{"compound": "orthorhombic Zr2Co2Cu", "space_group": "Immm", "method": "AM05", "density of states N(E) averaged over approximately E_F ± 0.2 eV [states/eV per atom]": 0.926}
{"compound": "stannite Cu2CdSiTe4", "space_group": "I-42m", "method": "SevenNet-l3i5+D3(BJ) (machine-learned potential)", "cell volume per atom [Å³ per atom]": 27.4}
{"compound": "monoclinic Y5N", "space_group": "C2/m", "method": "DFT (r2SCAN)", "cell volume per atom [Å³ per atom]": 27.0}
{"compound": "tetragonal ScZr2NbO8", "space_group": "I-4", "method": "DFT (r2SCAN)", "direction-averaged hole mass m_h (harmonic mean) [m₀]": 1.865}
{"compound": "trigonal ZnS", "space_group": "P3m1", "system": "+1% (11-20) biaxial strain", "method": "DFT (r2SCAN)", "E_strain [meV/atom]": 1.752, "direction-averaged in-plane stress σ_ip (positive for tension) [GPa]": 1.435}
{"compound": "RbNaCdS2", "space_group": "I-4m2", "method": "DFT (r2SCAN)", "formation energy per atom [eV/atom]": -1.12}
{"compound": "rhombohedral SnAs2Te4", "space_group": "R-3m", "method": "rVV10", "remark": "without LO-TO splitting", "highest optical phonon frequency at Γ [cm^-1]": 172}
{"compound": "orthorhombic Sn2GeSi", "space_group": "Fmm2", "system": "-1% (100) biaxial strain", "method": "PET-MAD-S 1.6 (machine-learned potential)", "cell volume per atom [Å³ per atom]": 29.1}
{"compound": "tetragonal NaHgSbSe4", "space_group": "I-4", "method": "HSE12s", "remark": "without LO-TO splitting", "highest optical phonon frequency at Γ [cm^-1]": 265}
{"compound": "Cu3Au-type PtCu3", "method": "BEEF-vdW", "density of states N(E) averaged over approximately E_F ± 0.4 eV [states/eV per atom]": 0.442}
{"compound": "rhombohedral Mg3Zn4O7", "space_group": "R3m", "method": "DFT-PBEsol", "remark": "without LO-TO splitting", "highest optical phonon frequency at Γ [cm^-1]": 645}
{"compound": "tetragonal NaLiIn2Te4", "space_group": "I-4", "method": "mBEEF", "formation energy per atom [eV/atom]": -0.74}
{"compound": "rhombohedral ZnZr2N", "space_group": "R3m", "method": "rSCAN", "remark": "doubtful: it includes the strain energy of another functional's geometry", "formation energy per atom [eV/atom]": -1.07}
{"compound": "scheelite-type YVO4", "system": "-3% (100) biaxial strain, out-of-plane dimension fixed", "method": "DFT (r2SCAN)", "remark": "without LO-TO splitting", "highest optical phonon frequency at Γ [cm^-1]": 882, "experimental value": "unstrained YVO4 (I41/a): highest zone-centre phonon = 829.4 cm⁻¹ (Raman scattering)"}
{"compound": "tetragonal Rb2ZnH4", "space_group": "I4/mmm", "method": "PET-MAD-S 1.6 (machine-learned potential)", "cell volume per atom [Å³ per atom]": 15.9}
{"compound": "cubic Sr2CdTeO6", "space_group": "Fm-3m", "method": "DFT (r2SCAN)", "calculated electronic band gap [eV]": 2.21, "experimental value": "Sr2CdTeO6 (P21/c): band gap = 3.8 eV (powder, diffuse reflectance)"}
{"compound": "tetragonal Ba2Ga", "space_group": "I4/mcm", "method": "hybrid DFT (HSE06)", "calculated electronic band gap [eV]": 0.00}
{"compound": "orthorhombic TiHfSi2", "space_group": "Pmc21", "system": "cell parameters taken from TiNbSi2", "method": "hybrid DFT (HSE06)", "density of states N(E) averaged over approximately E_F ± 0.2 eV [states/eV per atom]": 0.176}
{"compound": "orthorhombic Mn2CoSn3", "space_group": "Cmmm", "method": "DFT-PBEsol", "remark": "without LO-TO splitting", "highest optical phonon frequency at Γ [cm^-1]": 288}
{"compound": "trigonal Pd2NiSi6", "space_group": "P-3m1", "method": "DFT (LDA)", "formation energy per atom [eV/atom]": -0.33}
{"compound": "CuSiTe3", "space_group": "R-3", "method": "r2SCAN+D3(BJ)", "formation energy per atom [eV/atom]": 0.03}
{"compound": "Ti3Co2Ag3", "space_group": "P-62m", "method": "DFT-PBEsol", "elastic stiffness c33 [GPa]": 259.3, "elastic stiffness c44 [GPa]": 46.69, "isotropic Poisson ratio (VRH)": 0.320, "isotropic aggregate V_P [km/s]": 5.386, "polycrystalline transverse sound velocity [km/s]": 2.774, "θ_D from the mean sound velocity [K]": 378.0}
{"compound": "orthorhombic Ba3BrCl5", "space_group": "Amm2", "method": "r2SCAN+D3(BJ)-ATM", "ε(0)": 11.0}
{"compound": "orthorhombic perovskite MgTiO3", "space_group": "Pnma", "method": "DFT (r2SCAN)", "wavenumber of the lowest-lying optical phonon at the Brillouin zone centre (negative if imaginary) [cm^-1]": -144.1}